Computed values

According to r2SCAN+D3(BJ), rhombohedral SrAlInSnO₆ in R3 has a mean atomic volume of 14.3 Å³ per atom.
According to WC, CuF3 in R-3c (+2.4% biaxial strain in the (10-10) plane) has a frequency of the lowest Γ-point optical mode (negative values denote imaginary frequencies) of 135.2 cm⁻¹.
At the r2SCAN+D3(BJ)-ATM level, tetragonal Y₂SiMoO₈ in I-4 (remark: doubtful) shows a reciprocal of the direction-averaged inverse hole effective mass of 4.076 mₑ.
At the AM05 level, rhombohedral Pb₄SSe₂Te in R3m shows an enthalpy of formation of -0.30 eV atom⁻¹.
At the PBEsol+D3(BJ) level, tetragonal Ga₂AlN₃ in I-4m2 (-2.25% biaxial strain in the (110) plane, other dimensions held) shows a calculated Eg^dir of 2.842 eV. Experiment gives Ga2AlN3 (alloy, P63mc) a band gap of 4.09 eV (film, photoluminescence peak).
At the HSEsol level, tetragonal Pt₂Cu₅Ni in I4/mmm shows a calculated energy gap of 0.00 eV.
At the PBEsol level, Zr2CN in Pnnm shows a ρ(300 K) of 40.5 μΩ cm.
According to PBEsol, rhombohedral Ba₃SeO₆ in R-3 (remark: doubtful) has a reciprocal of the direction-averaged inverse hole effective mass of 3.783 mₑ.
According to r2SCAN+D3(BJ)-ATM, monoclinic Sc₂HfO₅ in C2/c (remark: doubtful) has a CBM effective mass of 1.78 mₑ.
At the HSE06 level, rhombohedral La₂Co₃Ge in R-3m (on the lattice of La2Rh3Ge) shows a frequency of the lowest Γ-point optical mode (negative values denote imaginary frequencies) of 51.40 cm⁻¹.
According to r2SCAN, tetragonal ordered CdSe₀.₅S₀.₅ in P-4m2 (1 + 1 superlattice) has a ρ_calc of 5.151 g/cm3, an average distance from each atom to its closest neighbor of 2.580 Å, an a of 4.247 Å, a unit-cell parameter c of 6.002 Å, an average distance from S to its 4 nearest neighbors of 2.559 Å and an average distance from Se to its 4 nearest neighbors of 2.642 Å.
According to r2SCAN, orthorhombic FrLiCdTeSe in C222₁ has a CBM effective mass of 0.19 mₑ.